1. NO7TiV (space group P21/m, no. 11): r2SCAN+rVV10 atomic volume 12.8 Å3/atom
2. Ba2H3LaO6Ti3 (space group P63/mmc, no. 194): r²SCAN atomic volume 12.9 Å3/atom
3. OSr (space group P4/nmm, no. 129): r2SCANh atomic volume 16.6 Å3/atom; vs expt.: OSr (Fm-3m): volume = 17.19 Å³/atom (298 K, diffraction)
4. Ca3MoO5 (space group C2/m): r²SCAN atomic volume 13.3 Å3/atom
5. Mg11Mn7O24V6 (space group P-4m2, no. 115): r2SCAN+U atomic volume 10.0 Å3/atom
6. Ni2Pd5Zn (space group I4/mmm, no. 139): r²SCAN atomic volume 13.7 Å3/atom
7. MnFe5B3 (space group C2/m): r²SCAN atomic volume 9.5 Å3/atom
8. bixbyite-type Bi2O3: r2SCAN+rVV10 atomic volume 17.0 Å3/atom; vs expt.: Bi2O3 (P-421c): volume = 16.91 Å³/atom (diffraction)
9. CNb3Ti2 (space group C2, no. 5): r²SCAN atomic volume 15.6 Å3/atom
10. MoO3Sn (space group P21/c, no. 14): r2SCAN+rVV10 atomic volume 14.0 Å3/atom
11. Ti2TaC (space group P63/mmc): r²SCAN atomic volume 14.4 Å3/atom
12. Sr2MoO5 (space group C2/m): r²SCAN atomic volume 13.4 Å3/atom
13. MnN3VZn (space group C2221, no. 20): r²SCAN atomic volume 11.5 Å3/atom
14. MgN3YZr (space group Cmcm, no. 63): r²SCAN atomic volume 13.9 Å3/atom
15. O2Zr (space group Pnma, no. 62), ISPIN = 1: r2SCAN+rVV10 atomic volume 11.7 Å3/atom; vs expt.: O2Zr (P21/c): volume = 11.74 Å³/atom (diffraction)
16. ZrNb3Fe4Sb4 (space group P-43m): r²SCAN atomic volume 17.8 Å3/atom
17. NaNbO3 (space group I41, no. 80): r²SCAN atomic volume 16.1 Å3/atom; vs expt.: NaNbO3 (Pbcm): volume = 11.88 Å³/atom (diffraction)
18. BLa7 (space group P2/m, no. 10): r²SCAN atomic volume 34.2 Å3/atom
19. AgAlO2 (space group Pna21, no. 33): r²SCAN atomic volume 12.7 Å3/atom; vs expt.: volume = 12.73 Å³/atom (diffraction)
20. Ge3La2V2 (space group Cmcm, no. 63): r²SCAN atomic volume 21.8 Å3/atom
21. Cr5B2 (space group C2/c): r²SCAN atomic volume 10.0 Å3/atom
22. AuCdCuO (space group Pc, no. 7): r²SCAN atomic volume 13.9 Å3/atom
23. BaMnTaN3 (space group Pna21): r²SCAN atomic volume 16.2 Å3/atom
24. S (space group Pa-3, no. 205): r2SCAN+D4 atomic volume 24.8 Å3/atom; vs expt.: S (Fddd): volume = 25.32 Å³/atom (diffraction)
25. stibnite S3Sb2 (space group Pnma, no. 62): r2SCAN+rVV10 atomic volume 24.7 Å3/atom; vs expt.: volume = 24.36 Å³/atom (diffraction)
26. Co6Hf2SiTa4 (space group R-3m, no. 166): r²SCAN atomic volume 13.8 Å3/atom
27. AuBaSe3Y (space group P21/m, no. 11): r2SCAN+rVV10 atomic volume 27.3 Å3/atom
28. Sr2ZnGeS5 (space group P21/c): r²SCAN atomic volume 23.6 Å3/atom
29. C4Ga4N8O2 (space group Cc, no. 9): r2SCAN+rVV10 atomic volume 11.3 Å3/atom
30. AuBiO6Sc2 (space group Ibca, no. 73): r2SCAN+rVV10 atomic volume 13.4 Å3/atom
31. Sr3ZrSe5 (space group C2/c): r²SCAN atomic volume 30.8 Å3/atom
32. La2SiO4 (space group P1): r²SCAN atomic volume 16.4 Å3/atom